Computed values

PBE+rVV10L predicts that V(Ga)^{0} in GaAl3N4 in P-43m (pure-element reservoirs, 32-atom supercell) (remark: doubtful: it includes the strain energy of another functional's geometry) has a defect formation enthalpy ΔH_f of 7.23 eV. PBE0@PBE gives GeSiO4 in P-421m a computed band gap of 6.04 eV. PBE+D3(BJ) predicts that a sheet of In3Se2S in Cm (2L) has an electron affinity χ of 4.62 eV. MS2 predicts that Sn(As) (site 1 of 3) in Ga4PAs3 in R3m (substitution level 1/12) (remark: doubtful: the moment doesn't fit the electron count, so bands are partly filled on this k-mesh) has a computed widest band gap in the vicinity of the Fermi level of 0.245 eV and a computed ε(lowest unoccupied) − ε(highest occupied) of 0.000 eV. In experiments on Ga4PAs3 (alloy, F-43m), the band gap is 1.72 eV (film, photoluminescence). PET-MAD-S 1.6 (machine-learned potential) predicts that PtAgIrAu3 in P4mm has a G_VRH of 32.81 GPa, a Young's modulus E in the Hill approximation of 91.57 GPa, an elastic constant C11 of 229.5 GPa, an elastic constant C12 of 98.25 GPa, an elastic constant C13 of 122.5 GPa and an elastic constant C33 of 172.3 GPa. SevenNet-0 (machine-learned potential) predicts that Al(Ge) (next to 4 Ge) in Sn3Ge5 in R3 (substitution level 1/20) has an energy of substitution of -0.03 eV. PBEsol predicts that yttrium platinum antimonide (110) in F-43m (13.9 Å thick film) has a surface energy of 1.31 J/m^2. HSEsol predicts that a sheet of InGaS2 has an ionization energy of 6.95 eV. PBE gives wurtzite gallium phosphide a V/N of 20.9 Å³ per atom. When GaP (F-43m) is measured, the volume is 20.24 Å³/atom (diffraction). RPBE gives GaAlO3 (11-20) in R3c (9.8 Å thick film) an ionization energy of 6.89 eV. PBEsol gives TaW3Si3Ge in Pmm2 a cell parameter a of 2.732 Å, a length of lattice vector b of 4.843 Å, a c of 9.053 Å, a D_calc of 12.33 g/cm^3, a ⟨d_NN⟩ of 2.607 Å and an avg. distance from Ta to its 12 NNs of 2.801 Å. PBE predicts that delta-tungsten mononitride (11-20) in P-6m2 (5.7 Å thick film) has a work function φ of 4.48 eV. Measurements on WN (phase not stated) find a work function of 5 eV.